Simulation summary

Calculations on LuNaS2 [R-3m, #166] with PET-OMat-S (machine-learned potential) yield a lowest ω_opt(Γ) (< 0 if imaginary) of 113.5 cm-1.
Calculations on NiV2O6 [P-1] (+1% uniaxial strain along [001]) with PET-OMat-S (machine-learned potential) yield a V/N of 11.5 Å³ per atom. Experimentally, unstrained NiV2O6 (P-1) has a volume of 10.88 Å³/atom (diffraction).
With MACE-MPA-0 (machine-learned potential), we obtain for CdSe2Zn [P-4m2, #115] ((001) in-plane biaxial strain of +3%) a V/N of 27.3 Å³ per atom.
With LDA, we obtain for tetragonal S2Si [I-42d, #122] (lattice parameters set to GeS2 values) a static dielectric constant κ of 8.1.
Calculations on a two-dimensional crystal of Mo2SSe3 (ε_biax = -1.6% in plane) with optB86b-vdW (remark: doubtful) yield an effective mass of electrons of 0.65 m_e.
Calculations on Sc4RuZnGa2 [R-3m] (-1.5% uniaxial strain along [0001]) with PET-OMAD-S (machine-learned potential) yield a V/N of 17.3 Å³ per atom.
Calculations on Al2O7Zr2 [C2/m, #12] (under 4 GPa) with r2SCAN yield a unit-cell parameter a of 7.544 Å, a length of lattice vector b of 7.100 Å, a c of 5.122 Å, a density of 4.384 g/cc, a mean NN distance of 1.805 Å and a shortest bond length from Al to its first coordination sphere of 1.717 Å.
With MACE-MPA-0 (machine-learned potential), we obtain for Fe2Ni [I4/mmm, #139] ((001) in-plane biaxial strain of +1.6%) a total energy per atom referenced to zero strain of 3.435 meV per atom and a mean in-plane stress σ∥ (positive = tensile) of 2.763 GPa.